crystal	symmetry	case	functional	remark	highest-frequency Γ mode without LO–TO splitting [cm^-1]	lab value
TiO2	P6222	-4.5% biaxial strain in the (11-20) plane	PBEsol	without LO-TO splitting	1012	unstrained TiO2 (rutile, P42/mnm): highest zone-centre phonon = 826 cm⁻¹ (B2g, highest Raman-active mode)
YAlO3	R32	at 6 GPa	PBEsol	without LO-TO splitting	723	-
Sc₂AlBiO₆	R3, no. 146	-	SevenNet-0 (machine-learned potential)	without LO-TO splitting	625	-
CuPt-ordered InGaP₂	R3m, no. 160	-	r2SCAN	without LO-TO splitting	358	InGaP2 (alloy, F-43m): highest zone-centre phonon = 372 cm⁻¹ (infrared transmission)
WSeTe	-	sheet, +2.4% biaxial strain in its plane	SevenNet-l3i5 (machine-learned potential)	without LO-TO splitting	262	-
B2 CoAl	Pm3̄m, no. 221	same cell size and shape as CoGa	PBEsol	without LO-TO splitting	330	-
GeSi3	P-4m2	+1.5% biaxial strain in the (100) plane	GFN1-xTB (tight binding)	without LO-TO splitting	425	Si0.75Ge0.25 (diamond-type random alloy, Fd-3m): highest zone-centre phonon = 502 cm⁻¹ (film, 300 K, Raman scattering)
Na	P63/mmc	-	PBEsol	without LO-TO splitting	127	-
Li₂PbSn	P4/mmm, no. 123	uniaxial strain ∥ [110]: +3%	PBE	without LO-TO splitting	273	-
WMoO₆	P4mm, no. 99	-	PET-MAD-S 1.6 (machine-learned potential)	without LO-TO splitting	992	-
LaRu3Si2	P6/mmm	-	PBE	without LO-TO splitting	410	-
3R-CuInO₂	-	-	PET-OMat-S+D3(BJ) (machine-learned potential)	without LO-TO splitting	646	highest zone-centre phonon = 678 cm⁻¹ (3-layer polytype, powder, Raman)
Rb₂SbNbO₆	Fm3̄m, no. 225	-	PBEsol	without LO-TO splitting	798	-
TiSnTe₄	Imma, no. 74	-	MACE-MPA-0 (machine-learned potential)	without LO-TO splitting	215	-
2H-YCuO₂	-	-	PBEsol	without LO-TO splitting	730	-
Pb₂SbPO₆	Pmm2, no. 25	-	MACE-MPA-0 (machine-learned potential)	without LO-TO splitting	1078	-
YSeH	P6̄m2, no. 187	-	PBE	without LO-TO splitting	1052	-
Li2HgPb	P63/mmc	on the lattice of Li2MgPb	PBEsol	doubtful: differences from other cells or methods may come from unequal k-meshes, smearings or other settings; without LO-TO splitting	362	-
Mg₂SSe	P4̄m2, no. 115	-	LDA	doubtful: the pseudopotential, basis or grid may have caused an error; without LO-TO splitting	394	-
Li₂BiNbO₆	Amm2, no. 38	-	MACE-MPA-0 (machine-learned potential)	without LO-TO splitting	835	-
tetragonal ZrOS	P4/nmm	-3% uniaxial strain along [110], other dimensions held	PBEsol	without LO-TO splitting	619	-
HfSSe	-	2D sheet	PBE	without LO-TO splitting	302	-
Y2CoAg	P4/mmm	-	PET-OMat-S (machine-learned potential)	without LO-TO splitting	174	-
VTe₂	-	2D sheet	PBE	without LO-TO splitting	289	-
GeSe	-	2D sheet, biaxial strain ε∥ = -1.5%	RPBE	doubtful: it relaxed to a cell whose proportions differ from the given one's by over 8%; without LO-TO splitting	229	-
Nb₂C	P3̄m1, no. 164	-	PBEsol	without LO-TO splitting	632	-
Pb₂HfTiO₆	Amm2, no. 38	-	r2SCAN	without LO-TO splitting	802	-
W₂Se₃S	-	2D sheet, biaxial strain ε∥ = +1%	PBE	without LO-TO splitting	378	-
rock-salt SnS	-	-	PBEsol	without LO-TO splitting	71	-
CdZnS₂	P3m1, no. 156	-	PET-OMat-S (machine-learned potential)	without LO-TO splitting	309	-
GaAlAsSb	P3m1, no. 156	-	MACE-MPA-0 (machine-learned potential)	without LO-TO splitting	316	-
Ba₂RuSnO₆	P4/mmm, no. 123	-	MACE-MPA-0 (machine-learned potential)	without LO-TO splitting	615	-